| formula | symmetry | case | theory | result | experiment |
|---|---|---|---|---|---|
| AuCu2AsS4 | P-42m, No. 111 | - | PET-OMat-S (machine-learned potential) | frequency of the lowest Γ-point optical mode (negative values denote imaginary frequencies) 30.93 1/cm | - |
| MgZnO2 | P3m1, No. 156 | +2% equibiaxial strain in (0001) | DFT (PBE) | frequency of the lowest Γ-point optical mode (negative values denote imaginary frequencies) 137.7 1/cm; mean electronic dielectric constant ε∞ 3.827; directionally averaged long-wavelength refractive index 1.956 | - |
| antifluorite Mg2Sn | Fm-3m | - | CHGNet 0.3.0 (machine-learned potential) | frequency of the lowest Γ-point optical mode (negative values denote imaginary frequencies) 157.0 1/cm | - |
| HfNbO4 | P-4m2, No. 115 | - | PET-OMat-S (machine-learned potential) | frequency of the lowest Γ-point optical mode (negative values denote imaginary frequencies) 107.9 1/cm | - |
| cubic perovskite CsHgF3 | Pm-3m, No. 221 | +1.2% equibiaxial strain in (001) | DFT (PBEsol) | frequency of the lowest Γ-point optical mode (negative values denote imaginary frequencies) 54.70 1/cm; mean electronic dielectric constant ε∞ 3.308 | - |
| GeBi2S2Te2 | - | two-dimensional structure, +3.2% in-plane uniaxial strain perpendicular to the shortest lattice vector | PET-OMat-S (machine-learned potential) | frequency of the lowest Γ-point optical mode (negative values denote imaginary frequencies) 26.75 1/cm | - |
| Ge6TeS2Se3 | Cm | - | PET-OMAD-S (machine-learned potential) | frequency of the lowest Γ-point optical mode (negative values denote imaginary frequencies) 38.11 1/cm | - |
| Al2PAs | P3m1, No. 156 | -4.5% equibiaxial strain in (11-20) | DFT (PBEsol) | frequency of the lowest Γ-point optical mode (negative values denote imaginary frequencies) 39.68 1/cm | - |
| gallium monoselenide | - | two-dimensional structure | DFT-LDA | frequency of the lowest Γ-point optical mode (negative values denote imaginary frequencies) 51.11 1/cm | - |
| SnHg2S3 | Immm, No. 71 | - | PET-MAD-S 1.6 (machine-learned potential) | frequency of the lowest Γ-point optical mode (negative values denote imaginary frequencies) -33.45 1/cm | - |
| ScAl3O6 | R3, No. 146 | +1.2% strain applied along the [0001] axis | DFT (PBEsol) | frequency of the lowest Γ-point optical mode (negative values denote imaginary frequencies) 238.1 1/cm | - |
| Sc3AlO6 | R3 | - | SevenNet-l3i5 (machine-learned potential) | frequency of the lowest Γ-point optical mode (negative values denote imaginary frequencies) 198.9 1/cm | - |
| Cs2In2Br3Cl3 | Fmm2 | - | SevenNet-0 (machine-learned potential) | frequency of the lowest Γ-point optical mode (negative values denote imaginary frequencies) -36.74 1/cm | - |
| L12 NbRu3 | Pm-3m, No. 221 | -2.4% equibiaxial strain in (001) | PBE+D3(BJ) | frequency of the lowest Γ-point optical mode (negative values denote imaginary frequencies) 147.1 1/cm | - |
| AgIn | C2/m, No. 12 | +1.5% equibiaxial strain in (001) | DFT (PBEsol) | frequency of the lowest Γ-point optical mode (negative values denote imaginary frequencies) 68.96 1/cm | - |
| hexagonal cadmium(II) telluride | - | - | Stillinger-Weber (force field) | frequency of the lowest Γ-point optical mode (negative values denote imaginary frequencies) 53.41 1/cm | - |
| ScInN2 | Cm, No. 8 | - | SevenNet-0 (machine-learned potential) | frequency of the lowest Γ-point optical mode (negative values denote imaginary frequencies) 81.14 1/cm | - |
| SrAu2 | P6/mmm, No. 191 | - | PET-OMAD-S (machine-learned potential) | frequency of the lowest Γ-point optical mode (negative values denote imaginary frequencies) 57.56 1/cm | - |
| α-dilithium oxide | - | +3.6% biaxial strain in (110), no Poisson relaxation | WC | frequency of the lowest Γ-point optical mode (negative values denote imaginary frequencies) 354.4 1/cm | - |
| MgAgAs-type ScAuSn | - | - | RPBE | frequency of the lowest Γ-point optical mode (negative values denote imaginary frequencies) 140.9 1/cm | - |
| CO2 | P3221 | - | DFT (PBEsol) | frequency of the lowest Γ-point optical mode (negative values denote imaginary frequencies) 199.5 1/cm | - |
| Bi2O2Se | I4/mmm | - | PET-OMat-S+D3(BJ) (machine-learned potential) | frequency of the lowest Γ-point optical mode (negative values denote imaginary frequencies) 60.57 1/cm | - |
| ThRu2Ge2 | I4/mmm | +0.8% uniaxial strain along [110] | DFT (PBEsol) | frequency of the lowest Γ-point optical mode (negative values denote imaginary frequencies) 89.24 1/cm | - |
| InGaAlSb3 | P3m1 | - | PET-MAD-S 1.6+D3(BJ) (machine-learned potential) | frequency of the lowest Γ-point optical mode (negative values denote imaginary frequencies) 35.07 1/cm | - |
| titanium disulphide | P63/mmc, No. 194 | -1.5% strain applied along the [0001] axis | rVV10 | frequency of the lowest Γ-point optical mode (negative values denote imaginary frequencies) 27.17 1/cm | - |
| Ru2CoNiSi8 | Cm, No. 8 | - | PET-OMat-S (machine-learned potential) | frequency of the lowest Γ-point optical mode (negative values denote imaginary frequencies) 101.2 1/cm | - |
| L10 PtNi | P4/mmm, No. 123 | - | AM05 | frequency of the lowest Γ-point optical mode (negative values denote imaginary frequencies) 196.4 1/cm | - |
| Na2MgZnAs2 | P-4m2, No. 115 | +2% biaxial strain in (001), no Poisson relaxation | DFT (PBEsol) | frequency of the lowest Γ-point optical mode (negative values denote imaginary frequencies) 92.98 1/cm | - |
| CuSnO2 | P4mm, No. 99 | - | rev-vdW-DF2 | frequency of the lowest Γ-point optical mode (negative values denote imaginary frequencies) 148.8 1/cm | - |
| β-lithium aluminide | Fd-3m, No. 227 | +2% equibiaxial strain in (111) | MACE-MPA-0 (machine-learned potential) | frequency of the lowest Γ-point optical mode (negative values denote imaginary frequencies) 232.9 1/cm | - |
| wurtzite carborundum | - | - | DFT (PBEsol) | frequency of the lowest Γ-point optical mode (negative values denote imaginary frequencies) 253.3 1/cm; mean electronic dielectric constant ε∞ 7.157 | electronic permittivity 6.84 (along c, long-wavelength limit of Cauchy fit to measured indices) |
| Sr3ZrTi2O9 | Cmmm, No. 65 | - | rigid-ion Morse (force field) | frequency of the lowest Γ-point optical mode (negative values denote imaginary frequencies) 96.50 1/cm | - |